Simulation summary

| formula | space group | case | method | remark | result | lab value |
|---|---|---|---|---|---|---|
| monoclinic Cd1 Ir1 Li4 O6 | C2, No. 5 | - | DFT-r2SCAN | - | largest atomic moment 1.17 μB; magnetisation 0.00 T; lead of parallel spins over the best other order -42 meV per magnetic atom | - |
| tetragonal Al1 F4 Rb1 | P4/mmm, No. 123 | - | DFT-r2SCAN | - | formation energy -3.6 eV per atom | - |
| cubic Pt1 Si1 Sr1 | P2₁3, No. 198 | - | DFT-r2SCAN | - | volume 23 Å³ per atom | - |
| monoclinic Ca1 Mn1 Sb2 Sr1 | Cc, No. 9 | - | DFT-HSE06 | - | volume 31 Å³ per atom | - |
| hexagonal Bi1 F6 Lu1 | P6̄, No. 174 | - | PET-MAD, harmonic (on a structure that the potential relaxed and DFT didn't) | - | lowest optical phonon at Γ (negative if imaginary) by a learned potential 76 cm⁻¹; highest phonon at Γ without the LO shift by a learned potential 445 cm⁻¹; lowest phonon among the waves that double the cell (negative if imaginary) by a learned potential 35 cm⁻¹; most imaginary phonon (negative, or 0 if there is none) by a learned potential 0 cm⁻¹; top of the phonon spectrum by a learned potential 451 cm⁻¹; mean phonon frequency by a learned potential 240 cm⁻¹ | - |
| orthorhombic I3 Rb1 Ti1 | Pnma, No. 62 | - | r2SCAN+U | - | volume 41 Å³ per atom | I3 Rb1 Ti1 (P63cm): volume = 38.58 Å³/atom (diffraction) |
| PrMg5Pt3 | Amm2 | - | DFT-r2SCAN | - | density 7.87 g/cm³; energy above competing phases 33 meV/atom; states at Fermi level 0.44 per eV per atom | - |
| rhombohedral Mn3 Rh5 Sb2 | R3̄m, No. 166 | - | DFT-r2SCAN | - | volume 15 Å³ per atom | - |
| tetragonal Nb5 Te4 | I4/m, No. 87 | - | DFT-r2SCAN | - | bulk modulus 80 GPa | - |
| rhombohedral Ce1 F6 Ra1 | R3̄m, No. 166 | - | DFT-r2SCAN | - | formation energy -4.0 eV per atom | - |
| triclinic Fe3 O12 Y4 | P1̄, No. 2 | - | r2SCAN+U | the magnetic order is undecided | magnetic moment 0.0 μB per atom | - |
| Mn5Si3-type Zr₅Si₃ | P6₃/mcm, No. 193 | compare: mixture | PBEsol against the same mixture | - | energy in PBEsol above the mixture of its competing phases 27 meV per atom | - |
| tetragonal As2 Fe1 Rb1 Zn1 | P4₂/mmc, No. 131 | - | r2SCAN+rVV10 | - | density 5.10 g/cm³; energy above competing phases -24 meV/atom; cohesive energy 3.14 eV/atom | - |
| rhombohedral Cu1 S2 Y1 | R3̄m, No. 166 | - | r2SCAN+rVV10 | - | magnetic moment 0.0 μB per atom | - |
| ScBC2 | Amm2 | - | DFT-r2SCAN | - | magnetic moment 0.0 μB per atom | - |
| orthorhombic LaFeO3 | Pnma | - | r2SCAN+U | - | density 6.60 g/cm³; energy above competing phases -81 meV/atom | density = 6.63 g/cm³ (orthorhombic) |
| Ni3Pb2As2 | R-3m | - | DFT-r2SCAN | - | density 9.83 g/cm³; cohesive energy 3.68 eV/atom; states at Fermi level 0.62 per eV per atom | - |
| tetragonal B1 Pt3 Tm1 | I4mm, No. 107 | - | DFT-PBE | 4f levels left out | calculated band gap 0.0 eV | - |
| rhombohedral B1 C4 Hf1 Nb4 | R3̄m, No. 166 | - | DFT-r2SCAN | - | volume 12 Å³ per atom | - |
| monoclinic Cl8 Re1 Tc1 | P2, No. 3 | - | r2SCAN+rVV10 | - | formation energy -1.0 eV per atom | - |
| tetragonal Cl2 Os3 Zr4 | I4/mmm, No. 139 | - | DFT-PBE | - | magnetic moment 0.0 μB per atom | - |
| cubic H1 Sb1 Zr3 | Pm3̄m, No. 221 | - | DFT-r2SCAN | - | volume 18 Å³ per atom | - |
| hexagonal As1 Cr2 Rb1 Se2 | P6̄m2, No. 187 | - | r2SCAN+rVV10 | - | calculated band gap 0.6 eV | - |
| glaserite-type K₃ScV₂O₈ | - | - | r2SCAN+rVV10 | - | calculated least direct gap 3.63 eV | - |